First-principles data

At the PBEsol level, μ-Ta$_{7}$Fe$_{6}$ (ε$_{biax}$ = +0.8% in the (0001) plane) shows an out-of-plane strain ε$_{⊥}$ for the (0001) orientation of -0.839 %.
At the PBEsol level, a sheet of FeGaO2I2 (remark: doubtful) shows a conduction band minimum below the vacuum level of 5.26 eV.
As measured, Pd (Fm-3m) has a volume of 14.71 Å³/atom (diffraction). At the SCAN level, hcp Pd [P6$_{3}$/mmc] (relaxed from hcp) shows a mean atomic volume of 14.9 Å³/atom.
According to PBEsol, CdZnF4 [Cmmm] (-3% uniaxial strain along [100]) (remark: without LO-TO splitting) has a highest optical phonon frequency at Γ of 500 1/cm.
At the GFN1-xTB (tight binding) level, trigonal GeSi$_{3}$ [P3m1] shows a frequency of the lowest Γ-point optical mode (negative values denote imaginary frequencies) of 77.01 1/cm.
At the PBEsol level, rhombohedral KLaO$_{2}$ [R$\bar{3}$m] (ε$_{biax}$ = +1.2% in the (10$\bar{1}$0) plane) shows a hole effective mass (harmonic mean over directions) of 1.595 mₑ.
At the PBE level, InLiO [P4222] shows a unit cell dimension a of 6.460 Å, a c-axis length of 4.974 Å, a mass density of 4.408 g/cm3, an average nearest-neighbor distance of 1.979 Å, a minimum first-shell coordination distance d$_{min}$ of In of 2.299 Å and a maximum first-shell In–neighbour separation r$_{max}$ of 2.299 Å.
According to PET-MAD-S 1.6 (machine-learned potential), orthorhombic InGa$_{2}$P$_{3}$ [Imm2] has a ΔH$_{f}$ of -0.46 eV atom⁻¹.
At the PBE level, trigonal Cd$_{2}$AsCl [P3m1] (ε$_{biax}$ = -2.4% in the (0001) plane) (remark: doubtful) shows an E$_{strained}$ − E$_{unstrained}$ of 9.459 meV/atom.
According to PBEsol, trigonal InGa$_{5}$P$_{6}$ [P3m1] (shear strain of +1.8% between the [1$\bar{1}$00] and [11$\bar{2}$0] directions) has an effective mass of electrons of 0.18 mₑ.
Experimentally, Li2O (Fm-3m) has a = 4.61 Å (fluorite) and a density of 2.01 g/cm³ (fluorite, X-ray). At the r2SCAN level, antifluorite Li$_{2}$O shows a unit cell dimension a of 4.573 Å, a mass density of 2.076 g/cm3, an average nearest-neighbor distance of 1.980 Å, a minimum first-shell coordination distance d$_{min}$ of Li of 1.980 Å and a maximum first-shell Li–neighbour separation r$_{max}$ of 1.980 Å.
At the SevenNet-l3i5 (machine-learned potential) level, GaAlS3 [R-3] shows a Hill-averaged shear modulus G$_{H}$ of 27.48 GPa, a Young's modulus E in the Hill approximation of 74.84 GPa, an elastic stiffness c11 of 152.7 GPa, an elastic stiffness c12 of 77.70 GPa, an elastic stiffness c13 of 50.01 GPa and an elastic stiffness c33 of 151.9 GPa.
According to LDA, orthorhombic TiAgCoAl [Pmmm] (lattice parameters set to TiRhCoAl values) has a density of states within about 0.2 eV of the Fermi energy of 0.882 states/eV per atom, an average Fermi velocity of 3.112 10⁵ m/s and a largest local spin magnetic moment μ$_{spin}$ of 0.001 Bohr magnetons.
According to r2SCAN, trigonal Pt$_{2}$Pd$_{3}$Ge$_{2}$Si$_{3}$ [P3m1] (at p = 2.5 GPa) has a density of states within about 0.2 eV of the Fermi energy of 0.382 states/eV per atom.
According to PBEsol, a sheet of BiSbTe$_{3}$ (in-plane ε$_{xx}$ = ε$_{yy}$ = +1.6%) has a conduction band minimum below the vacuum level of 4.62 eV.
According to MACE-MPA-0+D3(BJ) (machine-learned potential), La4N2Se3 [Pnnm] (on the lattice of La4N2S3) (remark: doubtful: it relaxed to a cell whose proportions differ from the given one's by over 8%; without LO-TO splitting) has a highest optical phonon frequency at Γ of 470 1/cm.